DFT results

With r²SCAN, we obtain for D022 VPt3 (ε_biax = -2.4% in the (001) plane) a density of states within about 0.2 eV of the Fermi level of 0.711 states/eV per atom, a mean Fermi velocity of 4.358 10⁵ m/s, a spin polarisation near the Fermi level of 35.04 %, a largest spin moment on one atom of 1.202 μB, an energy relative to the unstrained cell of 22.48 meV/atom and a mean in-plane stress, positive in tension of -10.54 GPa. Measurements on unstrained VPt3 (phase not stated) find an ordered moment of 1 μB (for V, 1.7 K, atomically ordered).
With HSE, we obtain for TaGe2 (P4/nmm) a bulk modulus of 162 GPa.
Calculations on Sc2S2Te (#71) with AM05 yield a volume of 24.4 Å³ per atom.
Calculations on UCu2P2O10 (#12) (ε_biax = +3% in the (010) plane) with GGA-PBEsol yield a volume of 13.6 Å³ per atom.
With r2SCAN0, we obtain for Pb3Te2Br2 (#12) an onset of strong absorption (10 per μm) of 2.953 eV, a reflectance at 589 nm of 27.37 %, a refractive index at 589 nm of 3.194, an extinction coefficient at 589 nm of 0.000, a refractive index at 193 nm of 0.981 and an extinction coefficient at 193 nm of 1.917.
With GGA-PBEsol, we obtain for Ti3GaC (#221) (ε_biax = +1.5% in the (001) plane) a volume of 14.3 Å³ per atom.
With GGA-PBEsol, we obtain for RbFeGaF6 (#149) (remark: without LO-TO splitting) a highest zone-center phonon of 494 cm⁻¹.
Calculations on NaAgC2N2 (#166) with PET-MAD-S 1.6 (machine-learned potential) yield a formation energy of -0.05 eV per atom.
Calculations on C6H8In2O4 (#2) with rVV10 yield a lowest optical phonon at the zone centre (negative if imaginary) of 54.02 cm⁻¹.
With RPA@r2SCAN, we obtain for CuSF (#12) a formation energy of -0.74 eV per atom.
With r²SCAN, we obtain for BaRuO3 (P63mc) (-3% biaxial strain in the (10-10) plane) a density of states within about 0.2 eV of the Fermi level of 0.730 states/eV per atom, an energy relative to the unstrained cell of 17.07 meV/atom and a mean in-plane stress, positive in tension of -6.436 GPa.
Calculations on ordered AlAs0.75Sb0.25 (#115) with GFN1-xTB (tight binding) yield a volume of 22.5 Å³ per atom.
Calculations on Nb2TiN3 (#71) (ε_biax = -3% in the (100) plane) with r²SCAN yield a lattice constant a of 3.132 Å, a lattice constant b of 4.217 Å, a lattice constant c of 9.052 Å, a density of 7.659 g/cm³, a mean distance to the nearest neighbour of 2.106 Å and a shortest distance from Nb to its first shell of neighbours of 2.116 Å.
Calculations on Cr2Te2ClI (#25) with rev-vdW-DF2 yield a magnetic moment of 1.02 μB per atom.
Calculations on perovskite YCrO3 (uniaxial strain ∥ [100]: +1.6%) with vdW-DF (remark: not the ground state) yield a hole mass (harmonic mean over directions) of 2.519 m_e and a largest spin moment on one atom of 2.743 μB. In experiments on YCrO3 (Pnma), the ordered moment is 2.45 μB (for Cr, at 12 K, by neutron diffraction, on a powder).
With r²SCAN, we obtain for ZrVMo2N4 (#10) (22% unlike-species pairs, P2/m ordering) a lattice constant a of 4.993 Å, a lattice constant b of 2.900 Å, a lattice constant c of 5.643 Å, a density of 7.927 g/cm³ and a mean distance to the nearest neighbour of 2.155 Å.
With r²SCAN, we obtain for PbTaNbV2O11 (#160) (ε_biax = +1% in the (0001) plane) a volume of 15.4 Å³ per atom.
Calculations on Mn2NiMg3 (#123) with WC yield a magnetic moment of 1.06 μB per atom.
With WC, we obtain for VMnFeGa (#216) (uniaxial strain ∥ [111]: +3.6%) a density of states within about 0.2 eV of the Fermi level of 0.678 states/eV per atom, a mean Fermi velocity of 1.884 10⁵ m/s, a spin polarisation near the Fermi level of -87.57 % and a largest spin moment on one atom of 0.843 μB.
With GFN1-xTB (tight binding), we obtain for B6As5Sb (#6) (ε_biax = -2% in the (100) plane) a calculated band gap of 0.71 eV.
With r²SCAN, we obtain for V4Mo3Cu (#123) a density of states within about 0.2 eV of the Fermi level of 0.982 states/eV per atom.
Calculations on B1-MoN with GGA-PBEsol yield a density of 9.246 g/cm³, a mean distance to the nearest neighbour of 2.145 Å, a lattice constant a of 4.291 Å and a mean distance from the Mo site to its 6 nearest neighbours of 2.145 Å. In the lab, MoN (B1 (NaCl type), Fm-3m) shows a = 4.212 Å (film, reactive rf sputtered). In the lab, MoN (phase not stated) shows a density of 9180 kg/m³.
With GGA-PBEsol, we obtain for Fe6BGe2 (#189) a bulk modulus of 199 GPa.
With DFT-LDA, we obtain for Tl2O2ClBr (#25) a calculated smallest direct gap of 0.879 eV.
Calculations on CaScIn6 (#123) with N12 yield a calculated band gap of 0.00 eV.
Calculations on SrPbHf2O6 (#51) (33% unlike-species pairs, Pmma ordering) with GGA-PBEsol yield a median energy of the optical transitions of 6.905 eV and an energy relative to the Imm2 order of 0.113 meV/atom.
With SevenNet-l3i5 (machine-learned potential), we obtain for ZrRhAl5 (#123) a shear modulus (Hill average) of 39.51 GPa, a Young's modulus (Hill average) of 105.3 GPa, an elastic constant C11 of 156.2 GPa, an elastic constant C12 of 55.01 GPa, an elastic constant C13 of 90.96 GPa and an elastic constant C33 of 173.6 GPa.
Calculations on C5H8N4O4 (#9) (under 4 GPa) with r2SCAN+D3(BJ) yield a calculated band gap of 3.55 eV.
With GGA-PBEsol, we obtain for Pb2Mg2SSe3 (P4mm) (remark: without LO-TO splitting) a highest zone-center phonon of 269 cm⁻¹.
With AM05, we obtain for La2SbSe (#74) a density of states within about 0.4 eV of the Fermi level of 0.441 states/eV per atom.
Calculations on PNO2F6 (#12) with rev-vdW-DF2 yield a lattice constant b of 5.592 Å, a density of 2.697 g/cm³, a mean distance to the nearest neighbour of 1.487 Å and a β of the conventional cell of 91.28 °.
With GGA-PBEsol, we obtain for Mg2Fe2Ge2N (#12) a density of states within about 0.2 eV of the Fermi level of 0.481 states/eV per atom.